Calculated properties

tetragonal BaTiO3 (P4mm) by MACE-MPA-0 (machine-learned potential) → volume 13 Å³ per atom; vs experiment: volume 12.86 Å³/atom (diffraction)
GaIn₃Se₄ (Pm) by r2SCAN+D3(BJ) → volume 28 Å³ per atom
AgAu (P4/mmm) by PBE → volume 18 Å³ per atom
Cu₂LiNaO₂ (Immm) by MACE-MPA-0 (machine-learned potential) → volume 14 Å³ per atom
Mg2CdZn3Se6 (P31m) by LDA → volume 24 Å³ per atom
calcite-type AlBO₃ (R3̄c) by LAK → volume 8 Å³ per atom; vs experiment: volume 7.91 Å³/atom (diffraction)
SeTeW (C2/m) by rev-vdW-DF2 → volume 24 Å³ per atom
B₄Fe (Pnnm) by MACE-MPA-0 (machine-learned potential) → volume 7 Å³ per atom; vs experiment: volume 7.28 Å³/atom (diffraction)
AlGaPSb (R3m) by PBEsol → volume 24 Å³ per atom
fcc Ag by EAM (force field) → volume 17 Å³ per atom; vs experiment: volume 16.87 Å³/atom (diffraction)
BaO₆SnSrTi (I4̄) by SevenNet-l3i5+D3(BJ) (machine-learned potential) → volume 13 Å³ per atom
Sn3SiGe2O12 (P2) by rigid-ion Morse (force field) → volume 19 Å³ per atom
NiSi₂Ti (Pmmn) by PBEsol → volume 13 Å³ per atom
Ba₂IrO₄ (I4/mmm) by SevenNet-l3i5 (machine-learned potential) → volume 16 Å³ per atom
Al₂AsGaInP₃ (Cm) by PW91 → volume 23 Å³ per atom
Mo₃W (Cmme) by PBE → volume 16 Å³ per atom
BFe (Pnma) by PET-OMat-S (machine-learned potential) → volume 8 Å³ per atom; vs experiment: volume 8.23 Å³/atom (300 K, diffraction)
LiNaO (F4̄3m) by LDA → volume 11 Å³ per atom
Al₆Ga₂P₇Sb (Cm) by PBE+D3(BJ) → volume 21 Å³ per atom
L10 NiPt (P4/mmm) by EAM (force field) → volume 13 Å³ per atom
3R-CuLaO₂ by PET-MAD-S 1.6 (machine-learned potential) → volume 18 Å³ per atom; vs experiment: volume 18.10 Å³/atom (diffraction)
O₄TiZr (P2/c) by PET-OMat-S (machine-learned potential) → volume 13 Å³ per atom
Bi₂SeTe₂ (R3̄m) by PET-OMat-S+D3(BJ) (machine-learned potential) → volume 32 Å³ per atom
AlSb (F4̄3m) by r²SCAN → volume 30 Å³ per atom; vs experiment: volume 28.86 Å³/atom (diffraction)